Within r2SCAN, Lu6NiPdSn [Immm] is found to have a calculated energy band gap of 0.00 eV.
Within HSEsol, AgBiSnSe3 [#156] is found to have a calculated energy band gap of 0.28 eV.
CsRb2TlSe2 [Pmn21] was studied in HSE06, where its calculated energy band gap equals 2.15 eV.
Within HSE06+D3, YOCl [R-3m] is found to have a calculated energy band gap of 5.78 eV.
Within PBE0, RbKMg2F6 [P4/mmm] is found to have a calculated energy band gap of 10.24 eV.
Within HSE06, Ba2MgP2 [Cmc21] is found to have a calculated energy band gap of 1.58 eV.
Within HSE06, Mg2ScO2(BO3) [#10] is found to have a calculated energy band gap of 3.36 eV.
HfGeTe4 [Cmc21] (start: r²SCAN) was studied in GW (G0W0 from r2SCAN), where its calculated energy band gap equals 0.85 eV. Experimentally, HfGeTe4 (Cmc21) has a band gap of 0.6 eV (UV-vis-NIR absorption).
Rb2TiBr4F2 [#139] was studied in HSE06, where its calculated energy band gap equals 2.70 eV.
Within r2SCAN, YAlF6 [#225] is found to have a calculated energy band gap of 8.17 eV.
Within DD-r2SCANH, Li5AlS4 [#59] is found to have a calculated energy band gap of 5.81 eV.
K2P4S11 [P1] was studied in DD-r2SCANH, where its calculated energy band gap equals 3.27 eV.
Within HSE06, LuAuTe2 [#156] is found to have a calculated energy band gap of 1.31 eV.
Within HSE06, Pd3As5Br21 [#2] is found to have a calculated energy band gap of 2.00 eV.
Within DD-r2SCANH with spin-orbit coupling, tetragonal strontium magnesium tungstate is found to have a calculated energy band gap of 5.55 eV. When it is measured, the band gap is 3.6 eV (powder, diffuse reflectance).
CsSrTeCl [#129] was studied in DD-RSH-CAM with spin-orbit coupling, where its calculated energy band gap equals 3.47 eV.